Simulation summary

ordered Sn₀.₂₅Si₀.₂₅Ge₀.₅ (Pmm2, orthorhombic), -2% biaxial strain in the (010) plane by r²SCAN → volume 24.2 Å³/atom
NiAuB (Pmn2₁, orthorhombic) by WC → volume 11.8 Å³/atom
klockmannite CuSe (P6₃/mmc, hexagonal), -0.75% biaxial strain in the (0001) plane by PBE → volume 20.4 Å³/atom; vs expt.: unstrained CuSe (P63/mmc): volume = 19.31 Å³/atom (diffraction)
ordered Ge₀.₇₅Sn₀.₂₅ (P4̄m2, tetragonal) by SevenNet-0 (machine-learned potential) → volume 26.8 Å³/atom
cubic perovskite SrNbO3 (Pm-3m), -2.25% biaxial strain in the (110) plane by SevenNet-l3i5 (machine-learned potential) → volume 13.4 Å³/atom; vs expt.: unstrained SrNbO3 (Pnma): volume = 13.07 Å³/atom (diffraction)
LaPt2Si (R-3m), -1% uniaxial strain along [11-20] by PBEsol → volume 19.8 Å³/atom
Ge3Si (P3m1) by PBE → volume 23.0 Å³/atom
PbHg₂S₂Se (I4̄m2, tetragonal) by PBE+D3(BJ) → volume 30.2 Å³/atom